[r2SCAN] AgInOS [P21/c] (remark: doubtful): formation energy per atom = -0.91 eV per atom
[PBEsol] CrPt4AuP [P4/mmm] (remark: without LO-TO splitting): highest Γ-point phonon frequency = 352 cm⁻¹
[PBEsol] InPbIO6 [P312]: hole effective mass (harmonic mean over directions) = 0.645 mₑ, polycrystalline shear modulus in the Voigt-Reuss-Hill approximation = 36.22 GPa, aggregate Young's modulus Y (VRH) = 96.02 GPa, elastic constant C11 = 186.9 GPa, elastic constant C12 = 109.7 GPa
[LDA+SOC] BaSiCl6 [Fm-3m]: computed lowest direct bandgap = 2.825 eV
[GAM] AlFeO3 [R3c] (remark: not the ground state): average volume per atom = 9.7 Å^3/atom [experiment: AlFeO3 (Pna21): volume 9.82 Å³/atom (30 K, diffraction)]
[r2SCAN] K2MgGeS4 [I-42m] (remark: doubtful): hole effective mass (harmonic mean over directions) = 1.488 mₑ
[MS0] Ca3SnGe5P6 [Cm] (remark: doubtful: it includes the strain energy of another functional's geometry): formation energy per atom = -0.43 eV per atom
[RPA@PBEsol] YMnCuP2 [I-4m2] (remark: not the ground state; doubtful: it includes the strain energy of another functional's geometry): formation energy per atom = -0.75 eV per atom
[SevenNet-l3i5 (machine-learned potential)] CaRhSe3 [Cmcm]: polycrystalline shear modulus in the Voigt-Reuss-Hill approximation = 14.98 GPa, aggregate Young's modulus Y (VRH) = 41.34 GPa, VRH Poisson's ratio = 0.379, isotropic aggregate V_P = 3.641 km s⁻¹, S-wave velocity of the polycrystalline material = 1.605 km s⁻¹, θ_D from elastic constants = 193.4 K
[r2SCANh] Mg3Al2S5Se [R3]: computed lowest direct bandgap = 3.950 eV
[r2SCAN+SOC] FeAlGe [I4mm]: electronic density of states near the Fermi level (within about 0.2 eV) = 0.186 states/eV per atom, largest local spin magnetic moment μ_spin = 1.298 Bohr magnetons, maximum on-site orbital magnetic moment (absolute value) = 0.022 Bohr magnetons, relative energy vs. the P4/nmm polymorph = 32.59 meV/atom
[r2SCAN] CsKTl2Pb2 [P4mm]: average volume per atom = 40.0 Å^3/atom
[PBEsol] Si3Ge6C [R3m], +1% [0001] uniaxial strain: electronic density of states near the Fermi level (within about 0.2 eV) = 0.073 states/eV per atom, strain-induced change in total energy = 1.042 meV/atom, uniaxial normal stress (compression negative) = 1.752 GPa
[vdW-DF-cx] Sr2NiWO6 [I4/m], +1% [001] uniaxial strain (remark: doubtful): hole effective mass (harmonic mean over directions) = 0.778 mₑ
[HSE06] Ca3AsClBr2 [P4/mmm]: lattice parameter along the a axis = 5.850 angstrom, c-axis lattice parameter = 5.963 angstrom, ρ = 3.177 g/cc, avg. NN distance r_NN = 2.925 angstrom
[PBEsol] MgHg4Se2Te3 [I-4m2] (remark: doubtful: differences from other cells or methods may come from unequal k-meshes, smearings or other settings): polycrystalline shear modulus in the Voigt-Reuss-Hill approximation = 12.88 GPa, aggregate Young's modulus Y (VRH) = 35.17 GPa, elastic constant C44 = 17.47 GPa
[MACE-MPA-0 (machine-learned potential)] PbTi4O9 [C2]: formation energy per atom = -2.92 eV per atom
[r2SCAN+D3(BJ)] Hf3TeS5 [P31m]: hole effective mass (harmonic mean over directions) = 0.459 mₑ
[PET-OMat-S (machine-learned potential)] CoPt2In3 [P-3m1] (remark: doubtful: the cell is unstable against strain in DFT): elastic constant C44 = 13.36 GPa, VRH Poisson's ratio = 0.440, isotropic aggregate V_P = 3.236 km s⁻¹, S-wave velocity of the polycrystalline material = 1.056 km s⁻¹, θ_D from elastic constants = 137.4 K
[PBEsol] Ba2AlNbO6 [Fm-3m], +2% biaxial strain in the (111) plane: average volume per atom = 12.9 Å^3/atom
[PBEsol] ZrTiCo2 [P42/mmc]: computed E_gap = 0.00 eV
[MS-PBEl] Sn2Re2Se5Te3 [P3m1], at 2 GPa: computed E_gap = 0.00 eV
[PBEsol] NiAs-type AuSn, -1.5% [0001] uniaxial strain: electronic density of states near the Fermi level (within about 0.2 eV) = 0.326 states/eV per atom, mean Fermi speed = 11.55 10⁵ m/s, uniaxial normal stress (compression negative) = -2.330 GPa
[r2SCAN+rVV10] Ag2PbS3 [Cc] (remark: doubtful: it includes the strain energy of another functional's geometry): formation energy per atom = -0.19 eV per atom
[PBEsol] Pd6AuCu [P4/mmm] (remark: doubtful): electronic density of states near the Fermi level (within about 0.2 eV) = 1.029 states/eV per atom
[optPBE-vdW] HfIrCuIn [F-43m]: elastic constant C44 = 68.34 GPa, VRH Poisson's ratio = 0.388, isotropic aggregate V_P = 3.936 km s⁻¹, S-wave velocity of the polycrystalline material = 1.684 km s⁻¹, θ_D from elastic constants = 219.5 K
[MACE-MPA-0+D3(BJ) (machine-learned potential)] C5H5ClIN [P21/m] (remark: doubtful: it relaxed to a cell whose proportions differ from the given one's by over 8%): average volume per atom = 14.6 Å^3/atom [experiment: volume 14.63 Å³/atom (295 K, diffraction)]
[PBEsol] Ti4AuHgC2 [P-6m2]: electronic density of states near the Fermi level (within about 0.2 eV) = 0.670 states/eV per atom
[PBEsol] NiAgPd2In2 [P3m1]: lowest zone-centre optic mode frequency (negative when imaginary) = 71.64 cm⁻¹
[LDA+U+SOC] LaAuOS [Cmme]: electron band mass = 0.27 mₑ
[PBEsol] InGa2Al3As6 [P3m1]: electron band mass = 0.07 mₑ
[r2SCAN] W3ReO12 [I4mm] (remark: doubtful: two programs disagree under PBEsol): R(589 nm) = 15.69 %, n at 589 nm = 2.304, k (589 nm) = 0.117, n at 193 nm = 1.216, k (193 nm) = 0.977